[r²SCAN] Rb2NiPbO4 (P2/m): theoretical band gap = 1.08 eV
[HSE06] Cd3Zn2Se3TeS (Cm): theoretical band gap = 1.31 eV
[PBEsol+DMFT] CoNiInSb (#51): theoretical band gap = 0.00 eV
[SCAN+rVV10] Zr4SnTe10 (#12): theoretical band gap = 0.00 eV
[LDA (VWN)] HgS (I-4m2): theoretical band gap = 0.00 eV; vs measured: HgS (α (cinnabar, hexagonal), P3121): band gap 2.0 eV
[MS-PBEl] Ru3Pd3Al5In (#35): theoretical band gap = 0.00 eV
[HSE06] Ca3In3Si2TaO14 (#150): theoretical band gap = 4.62 eV
[r²SCAN0] CuAu-ordered copper indium sulfide (#115), uniaxially strained by +0.5% along [110]: theoretical band gap = 2.11 eV; vs measured: unstrained CuInS2 (chalcopyrite, I-42d): band gap 1.53 eV
[PBEsol] CaGe2P2 (#166), +1.6% (0001) biaxial strain, out-of-plane dimension fixed: theoretical band gap = 0.00 eV
[HSEsol] WS2 (tungsten disulfide) (#187), at p = 1.5 GPa: theoretical band gap = 1.80 eV; vs measured: WS2 (P-6m2): optical gap 2.0 eV (film, 1 layer, photoluminescence)
[r²SCAN] Mg2Ni3Si (R-3m): theoretical band gap = 0.00 eV
[r²SCAN+SOC] Hf2ZnAl (#123): theoretical band gap = 0.00 eV
[HSE03] Ni4In (#74): theoretical band gap = 0.00 eV
[HSE12s] Ru2Co3Pd2 (#12), keeping the Fe2Co3Pd2 lattice: theoretical band gap = 0.00 eV
[HSE06] ordered Cd0.75Zn0.25S0.25Se0.75 (#156), uniaxially strained by +1.5% along [1-100]: theoretical band gap = 1.53 eV
[PBEsol] CsTaCl6 (cesium hexachlorotantalate) (#216): theoretical band gap = 2.81 eV